{"compound": "FePt₃B₄", "space_group": "Pmm2, No. 25", "method": "PBEsol", "cell volume per atom [Å³/atom]": 9.9}
{"compound": "Sc4BAs2", "space_group": "I4/mmm", "method": "revTPSS", "cell volume per atom [Å³/atom]": 19.4}
{"compound": "CaIn₂", "space_group": "R3̄m, No. 166", "method": "PBEsol", "cell volume per atom [Å³/atom]": 28.1}
{"compound": "Ba₂PdNiSb₂", "space_group": "P6̄m2, No. 187", "method": "GAM", "cell volume per atom [Å³/atom]": 31.2}
{"compound": "CaZnSe₂", "space_group": "I4̄2d, No. 122", "method": "LDA", "cell volume per atom [Å³/atom]": 23.5}
{"compound": "β-Nb₂C", "space_group": "P3̄1m, No. 162", "method": "PET-OMat-S (machine-learned potential)", "cell volume per atom [Å³/atom]": 14.3}
{"compound": "TaCr₅", "space_group": "Cmmm, No. 65", "method": "mBEEF", "cell volume per atom [Å³/atom]": 12.1}
{"compound": "Zr2Sn2S5Se3", "space_group": "P3m1", "system": "at 4 GPa", "method": "r²SCAN+D3(BJ)", "cell volume per atom [Å³/atom]": 21.8}
{"compound": "La4IrO7", "space_group": "C2/m", "system": "at 2 GPa", "method": "PBEsol", "cell volume per atom [Å³/atom]": 14.9}
{"compound": "Mg₂SnS₂Te", "space_group": "P3m1, No. 156", "method": "PBEsol", "cell volume per atom [Å³/atom]": 22.1}
{"compound": "Sn2MgO3", "space_group": "Pmn21", "method": "PBEsol", "cell volume per atom [Å³/atom]": 18.5}
{"compound": "AlB₂N₂Sb", "space_group": "Imm2, No. 44", "method": "PBEsol", "cell volume per atom [Å³/atom]": 15.4}
{"compound": "CoPdS₂", "space_group": "P6̄m2, No. 187", "method": "PBEsol", "cell volume per atom [Å³/atom]": 14.8}
{"compound": "NaCu2VS4", "space_group": "P-42m", "system": "+1.2% uniaxial strain along [110]", "method": "r2SCAN", "cell volume per atom [Å³/atom]": 24.7}
{"compound": "BaTaO3", "space_group": "Pm-3m", "method": "WC", "cell volume per atom [Å³/atom]": 13.6}
{"compound": "Cr₃Au₅", "space_group": "Cmmm, No. 65", "method": "PBEsol", "remark": "not the ground state", "cell volume per atom [Å³/atom]": 16.3}
{"compound": "RuIrO₄", "space_group": "Cmmm, No. 65", "system": "+1% uniaxial strain along [010]", "method": "optB88-vdW", "cell volume per atom [Å³/atom]": 10.8}
{"compound": "C₂ZnN₂", "space_group": "I4̄2d, No. 122", "system": "at 8 GPa", "method": "r²SCAN+D3(BJ)", "cell volume per atom [Å³/atom]": 13.2}
{"compound": "Fe₅Ge", "space_group": "P4/mmm, No. 123", "method": "r²SCAN+rVV10", "cell volume per atom [Å³/atom]": 12.0}
{"compound": "AgNi₈In₃", "space_group": "R3m, No. 160", "method": "PET-OMat-S (machine-learned potential)", "cell volume per atom [Å³/atom]": 13.7}
{"compound": "Pt5AuP", "space_group": "P4/mmm", "method": "r2SCAN", "cell volume per atom [Å³/atom]": 15.6}
{"compound": "InAl4P4As", "space_group": "I-4", "method": "PBEsol", "cell volume per atom [Å³/atom]": 21.8}
{"compound": "BSe", "space_group": "R3m, No. 160", "method": "LDA", "cell volume per atom [Å³/atom]": 15.6}
{"compound": "Ga₄Al₂N₃AsP₂", "space_group": "R3, No. 146", "method": "PBEsol", "cell volume per atom [Å³/atom]": 15.5}
{"compound": "MgLa₂CoAg", "space_group": "P4/mmm, No. 123", "method": "mBEEF", "cell volume per atom [Å³/atom]": 26.2}
{"compound": "C₂MgN₂Se₂", "space_group": "P2₁/c, No. 14", "method": "rVV10", "cell volume per atom [Å³/atom]": 19.7}
{"compound": "TaNb₆MoC₄", "space_group": "P3m1, No. 156", "method": "PET-OMAD-S (machine-learned potential)", "cell volume per atom [Å³/atom]": 13.6}
{"compound": "Rh", "space_group": "Fm-3m", "system": "-2% biaxial strain in the (110) plane", "method": "HSE06", "cell volume per atom [Å³/atom]": 13.2, "experimental value": "unstrained Rh (Fm-3m): volume = 13.75 Å³/atom (diffraction)"}
{"compound": "In₇P₅Sb₂", "space_group": "R3m, No. 160", "method": "GFN1-xTB (tight binding)", "cell volume per atom [Å³/atom]": 28.5}
{"compound": "Sr₂CoCuP₂", "space_group": "P6̄m2, No. 187", "method": "HSE06", "cell volume per atom [Å³/atom]": 20.1}
{"compound": "UNiSn₂", "space_group": "P4/nmm, No. 129", "method": "PBEsol", "remark": "not the ground state", "cell volume per atom [Å³/atom]": 20.5}
{"compound": "Sc₅Ag₄In", "space_group": "P4/mmm, No. 123", "method": "PBEsol", "cell volume per atom [Å³/atom]": 19.9}